Formula & Space group & System & Functional & Remark & Result & experimental value \\
\hline
TiFeAl & Cmcm & (011) surface & PBEsol & - & surface energy 2.15 J/m2 & - \\
Rh$_3$TaSi & P2/m, No. 10 & - & r2SCAN & - & formation enthalpy -0.69 eV atom⁻¹ & - \\
LiCa2NiN2 & P42/mnm & - & PBEsol & - & maximum atomic magnetic moment μ$_{max}$ 0.63 Bohr magnetons; saturation magnetization 0.13 T; magnitude of the spin polarization at the Fermi level 100 %; energy gain of the FM state over the most stable alternative spin configuration 20 meV per magnetic atom & - \\
LaHfSbO6 & P-1 & - & r²SCAN+rVV10 & - & formation enthalpy -3.04 eV atom⁻¹ & - \\
W$_2$Cu$_2$O$_7$ & C2/m, No. 12 & - & HSE06 & - & calculated minimum direct band gap 1.80 eV; calculated E$_g$^SOC 1.69 eV; theoretical density 6.79 g/cm3; decomposition energy (negative if stable) 14 meV per atom & - \\
Ni$_2$Fe$_4$Y$_9$ & P$\bar{1}$, No. 2 & - & r2SCAN & - & decomposition energy (negative if stable) 123 meV per atom; DOS(E$_F$) 0.81 per eV per atom & - \\
Ni2SiO5 & C2/m & - & r²SCAN+U & the magnetic order is undecided & magnetic moment 0.12 Bohr magnetons per atom & - \\
CuK$_4$Sb$_3$ & P$\bar{1}$, No. 2 & - & r2SCAN & - & magnetic moment 0.00 Bohr magnetons per atom & - \\
Fe$_7$O$_8$ & P$\bar{1}$, No. 2 & - & r²SCAN+U & - & V/N 10.6 Å^3/atom & - \\
Sn$_2$LiK$_4$N$_3$ & P1, No. 1 & - & r2SCAN & - & V/N 30.2 Å^3/atom & - \\
CoGaSn₂Sb₃ (cobalt gallium tin antimonide) & P-1 & - & r²SCAN+rVV10 & - & theoretical density 6.32 g/cm3; decomposition energy (negative if stable) 147 meV per atom; cohesive energy 3.31 eV atom⁻¹; DOS(E$_F$) 0.13 per eV per atom & - \\
IrScS$_3$ & R$\bar{3}$, No. 148 & - & r²SCAN+rVV10 & - & V/N 19.4 Å^3/atom & - \\
GaPtSc(210) surface & Pnma, No. 62 & - & r2SCAN & - & WF 3.95 eV & - \\
FeSe$_2$ (iron diselenide) & Pa$\bar{3}$, No. 205 & - & r2SCAN & - & shear modulus 108 GPa; elastic modulus 251 GPa & - \\
GeRuO$_3$ & Cm, No. 8 & - & r2SCAN & - & V/N 10.1 Å^3/atom & - \\
AsTeCl & R3m, No. 160 & - & HSE06 & - & calculated band gap 1.75 eV & - \\
Cs8In11I & R-3c & - & r²SCAN+rVV10 & - & shear modulus 8 GPa; elastic modulus 20 GPa & - \\
GaFe$_2$Y$_6$ & Immm, No. 71 & - & r2SCAN & - & formation enthalpy -0.12 eV atom⁻¹ & - \\
Na4CdOF4 & P42/m & - & G0W0 from HSE06 & - & minimum direct G0W0 band gap (HSE06 starting point) 5.64 eV; difference between the lowest direct and fundamental band gaps (E$_{dir}$ − E$_g$) from G₀W₀ on top of HSE06 0.65 eV & - \\
PtN$_2$O$_7$ & P$\bar{1}$, No. 2 & - & HSE06+D3 & - & calculated minimum direct band gap 3.41 eV; theoretical density 4.31 g/cm3 & - \\
CoTe (cobalt(II) telluride) & P6$_3$/mmc, No. 194 & (11$\bar{2}$2)-oriented surface & r2SCAN & - & surface energy 0.62 J/m2 & - \\
SrGe$_6$ & R$\bar{3}$m, No. 166 & - & r²SCAN+rVV10 & - & magnetic moment 0.00 Bohr magnetons per atom & - \\
SnIrTeSe6 & P-31c & - & r²SCAN+rVV10 & - & V/N 24.9 Å^3/atom & - \\
Bi$_2$Se$_3$ (bismuth selenide) & Pnnm, No. 58 & - & r²SCAN+rVV10 & - & V/N 28.5 Å^3/atom & Bi2Se3 (R-3m): volume 28.38 Å³/atom (diffraction) \\